Q: What does PBEsol+SOC give for a thin (001)-oriented layer of Ta$_2$Pt$_4$Ni$_3$ (about 8 Å thick (on the ordered crystal's own axes), with Pd for the outermost Ni)?
A: The theoretical electronic band gap is 0.00 eV.

Q: What does vdW-DF-C09 give for a two-dimensional structure of ordered SnS$_{0.5}$Se$_{1.5}$ (P2/m, monoclinic) (2 layers)?
A: The theoretical electronic band gap is 0.86 eV.

Task: estimate the r²SCAN+rVV10 result for the (001) surface of CoPd2Ni5 (Immm) (15.0 Å film).
Answer: theoretical electronic band gap 0.00 eV

Q: What does HSE12s give for the (010) SrAgAl$_2$Si surface (Imm2, orthorhombic) (4.4 Å film)?
A: The theoretical electronic band gap is 0.00 eV.

Task: estimate the HSE06+D3 result for In2Al3Ga3Te4S4 (Cm).
Answer: theoretical electronic band gap 0.62 eV

Task: estimate the DFT (LDA) result for Na$_2$HgF$_4$ (C2/m, monoclinic).
Answer: theoretical electronic band gap 2.30 eV

Q: What does DFT (r2SCAN) give for the (010) RhCu$_5$ surface (C2/m, monoclinic) (7.3 Å film)?
A: The theoretical electronic band gap is 0.00 eV.

Task: estimate the DFT-PBEsol result for ordered Sn$_{0.5}$Ge$_{0.5}$O$_2$ (Cmmm, orthorhombic).
Answer: theoretical electronic band gap 0.97 eV

Measurements on GeS0.5Se0.5 (alloy, Pnma) find a band gap of 1.28 eV (optical absorption).
Task: estimate the GW (G₀W₀@r²SCAN) result for ordered GeS$_{0.5}$Se$_{0.5}$ (P2$_1$/c, monoclinic).
Answer: theoretical electronic band gap 1.26 eV

Q: What does r²SCAN0 give for In$_8$NAs$_7$ (R3, rhombohedral) (remark: doubtful: the run may have ended in a false, metastable or unconverged electronic or spin state)?
A: The theoretical electronic band gap is 0.60 eV.

As measured, CdSe0.2Te0.8 (alloy, F-43m) has a band gap of 1.43 eV (photoluminescence).
Task: estimate the hybrid DFT (HSE06) result for ordered CdSe$_{0.2}$Te$_{0.8}$ (I$\bar{4}$, tetragonal).
Answer: theoretical electronic band gap 1.42 eV

Task: estimate the HSEsol result for the (001) RuP$_3$ surface (P$\bar{1}$, triclinic) (10.9 Å film).
Answer: theoretical electronic band gap 0.00 eV

Experimentally, MnO (Fm-3m) has a band gap of 3.7 eV.
Task: estimate the WC result for MnO (P4$_2$/mmc, tetragonal).
Answer: theoretical electronic band gap 0.00 eV

Q: What does hybrid DFT (HSE06) give for NaMg$_2$AlS$_4$ (I$\bar{4}$2m, tetragonal)?
A: The theoretical electronic band gap is 4.48 eV.

Task: estimate the DFT-PBEsol result for the (100) Fe$_5$Co$_4$Ge surface (C2/m, monoclinic) (11.5 Å film).
Answer: theoretical electronic band gap 0.00 eV

Task: estimate the HSE03 result for ScNi$_2$P$_2$ (I4/mmm, tetragonal).
Answer: theoretical electronic band gap 0.00 eV

Q: What does DFT-PBEsol give for the (001) Y$_6$AuAg$_5$ surface (P2/m, monoclinic) (22.8 Å film)?
A: The theoretical electronic band gap is 0.00 eV.

Task: estimate the HSE12 result for SrGe2I6 (C2/m).
Answer: theoretical electronic band gap 3.17 eV

Q: What does HSE12s give for the (001) YRe$_4$Si$_2$ surface (P4$_2$/mnm, tetragonal) (8.2 Å film)?
A: The theoretical electronic band gap is 0.00 eV.

Q: What does DFT (r2SCAN) give for the (110) surface of BaSr3Cu2 (C2/m) (12.5 Å film)?
A: The theoretical electronic band gap is 0.00 eV.

Q: What does DFT (r2SCAN) give for a (110) film of HgZnS2 (about 8 Å thick (on the ordered crystal's own axes))?
A: The theoretical electronic band gap is 1.78 eV.

Q: What does hybrid DFT (HSE06) give for the (11$\bar{2}$0) ordered GeSe$_{0.5}$Te$_{0.5}$ surface (R3m, rhombohedral) (4.1 Å film)?
A: The theoretical electronic band gap is 1.41 eV.

Q: What does BLYP give for the (11$\bar{2}$0) Nb$_2$AuC surface (R3m, rhombohedral) (7.8 Å film)?
A: The theoretical electronic band gap is 0.00 eV.

Q: What does hybrid DFT (HSE06) give for a thin (110)-oriented layer of YSc$_2$Ni$_3$ (about 9 Å thick, with Ti for the outermost Sc)?
A: The theoretical electronic band gap is 0.00 eV.

In experiments on CaCuO2 (P4/mmm), the band gap is 1.5 eV.
Q: What does HSE12s give for CaCuO2 (Cmcm)?
A: The theoretical electronic band gap is 0.00 eV.

Q: What does hybrid DFT (HSE06) give for Ta$_4$WC$_5$ (I4/mmm, tetragonal)?
A: The theoretical electronic band gap is 0.00 eV.

Q: What does hybrid DFT (HSE06) give for a (110) film of Pb3SnSe4 (about 12 Å thick ({100} on the underlying cubic axes), with Cd for the outermost Sn)?
A: The theoretical electronic band gap is 0.98 eV.

Q: What does HISS give for the (101) surface of Sc3PdAg2 (P4/mmm) (9.5 Å film)?
A: The theoretical electronic band gap is 0.00 eV.

Q: What does HSE06+D3(BJ) give for Hf2SSe2Te (Pm)?
A: The theoretical electronic band gap is 0.39 eV.

Measurements on SnS0.4Se1.6 (alloy, P-3m1) find a band gap of 1.41 eV (300 K, piezoreflectance).
Q: What does HSE06+D3 give for ordered SnS$_{0.4}$Se$_{1.6}$ (C2/m, monoclinic)?
A: The theoretical electronic band gap is 1.54 eV.

Task: estimate the HISS result for a thin (101)-oriented layer of Pt$_4$Ag (about 10 Å thick ({531} on the underlying cubic axes)).
Answer: theoretical electronic band gap 0.00 eV

Q: What does HSE12 give for the (100) Co$_2$NiAl$_5$ surface (I4mm, tetragonal) (9.9 Å film)?
A: The theoretical electronic band gap is 0.00 eV.